Task: estimate the r2SCAN+rVV10 result for PtHfSe4 (C2/m, no. 12) (+1% equibiaxial strain in (100)).
Answer: mean atomic volume 24 Å3/atom

Q: What does LDA give for TiNbN2 (P4/mmm)?
A: The mean atomic volume is 10 Å3/atom.

Task: estimate the SevenNet-l3i5 (machine-learned potential) result for CrSr3N3 (P6_3/m, no. 176) (+3% [0001] uniaxial strain).
Answer: mean atomic volume 20 Å3/atom

Q: What does Buckingham (force field) give for TiO2 (P3121)?
A: The mean atomic volume is 21 Å3/atom.
Experiment gives TiO2 (P42/mnm) a volume of 10.40 Å³/atom (diffraction).

Q: What does MACE-MPA-0+D3(BJ) (machine-learned potential) give for InCdScO4 (R3m, no. 160)?
A: The mean atomic volume is 14 Å3/atom.

Q: What does PBEsol give for NbBiO2 (R-3m, no. 166)?
A: The mean atomic volume is 18 Å3/atom.

Task: estimate the PBEsol result for Ge2Sb2Se2Te3 (Cm, no. 8) (+1.2% equibiaxial strain in (001)).
Answer: mean atomic volume 28 Å3/atom

Q: What does LDA give for GaIn3TeSe3 (Cm, no. 8) (+2% [001] uniaxial strain)?
A: The mean atomic volume is 29 Å3/atom.

Task: estimate the GFN1-xTB (tight binding) result for Mo4S5Se3 (P3m1, no. 156) (+1% equibiaxial strain in (0001)) (remark: doubtful: it relaxed to a cell whose proportions differ from the given one's by over 8%).
Answer: mean atomic volume 19 Å3/atom

Q: What does RPBE give for Ta4Ge3C (P-43m, no. 215)?
A: The mean atomic volume is 22 Å3/atom.

Q: What does r2SCAN give for LiNaTe2 (P6_3/mmc, no. 194)?
A: The mean atomic volume is 29 Å3/atom.

Task: estimate the PBEsol result for CsLaAl2Ge2 (Pmm2).
Answer: mean atomic volume 27 Å3/atom

Task: estimate the PBEsol result for Si4GeC2Sn (Pm, no. 6) (ordered Pm structure with 71% unlike-atom pairs).
Answer: mean atomic volume 16 Å3/atom

Task: estimate the non-SCC DFTB (tight binding) result for high tridymite (SiO2) (-2.4% [11-20] uniaxial strain).
Answer: mean atomic volume 16 Å3/atom
In experiments on unstrained SiO2 (P63/mmc), the volume is 15.23 Å³/atom (diffraction).

Q: What does MACE-MPA-0 (machine-learned potential) give for Al3NO3 (R-3m)?
A: The mean atomic volume is 9 Å3/atom.

Q: What does PET-OMat-S (machine-learned potential) give for W2Ge (Ibam, no. 72)?
A: The mean atomic volume is 16 Å3/atom.

Q: What does r2SCAN give for Ta10Ge3Si3 (Fmm2) (+1% uniaxial strain along [100])?
A: The mean atomic volume is 16 Å3/atom.

Q: What does LDA give for cubic Ag2O?
A: The mean atomic volume is 17 Å3/atom.
In experiments on it, the volume is 17.98 Å³/atom (diffraction).

Task: estimate the r2SCAN result for 4H-SiC (P6_3mc, no. 186).
Answer: mean atomic volume 10 Å3/atom
In the lab, SiC (24-layer polytype, R3m) shows a volume of 10.37 Å³/atom (diffraction).

Task: estimate the PET-OMat-S (machine-learned potential) result for TaWN2 (P-6m2).
Answer: mean atomic volume 11 Å3/atom

Task: estimate the PBEsol result for NbTaAl2S8 (C2, no. 5) (-3% equibiaxial strain in (001)).
Answer: mean atomic volume 24 Å3/atom

Task: estimate the GFN1-xTB (tight binding) result for Ni3CoSi4 (Pm, no. 6) (-1.5% equibiaxial strain in (010)) (remark: doubtful: it relaxed to a cell whose proportions differ from the given one's by over 8%).
Answer: mean atomic volume 13 Å3/atom

Task: estimate the r2SCAN result for HfTa2TiSi4 (Pmm2).
Answer: mean atomic volume 16 Å3/atom

Task: estimate the PBEsol result for AlYSe3 (R32, no. 155) (-1% equibiaxial strain in (0001)).
Answer: mean atomic volume 24 Å3/atom

Q: What does revTPSS give for BSbO4 (P3_121, no. 152)?
A: The mean atomic volume is 12 Å3/atom.

Task: estimate the PBE+U result for LiMnRuO4 (Imma).
Answer: mean atomic volume 11 Å3/atom

Task: estimate the r2SCAN result for Cu6Pt (R-3m, no. 166) (under 5 GPa pressure).
Answer: mean atomic volume 12 Å3/atom

Task: estimate the PBEsol result for AuCs3Te (P6_3/mmc, no. 194) (under 2 GPa pressure).
Answer: mean atomic volume 49 Å3/atom

Q: What does PBEsol give for Al2NiCo (P2_1, no. 4)?
A: The mean atomic volume is 12 Å3/atom.

Task: estimate the PBE result for Pt4Pd (C2/m).
Answer: mean atomic volume 16 Å3/atom

Task: estimate the SevenNet-l3i5 (machine-learned potential) result for marcasite FeTe2 (Pnnm).
Answer: mean atomic volume 21 Å3/atom
Measurements on it find a volume of 21.44 Å³/atom (diffraction).

Task: estimate the PET-OMat-S (machine-learned potential) result for A15 PtTi3.
Answer: mean atomic volume 16 Å3/atom
In the lab, PtTi3 (Pm-3n) shows a volume of 15.91 Å³/atom (diffraction).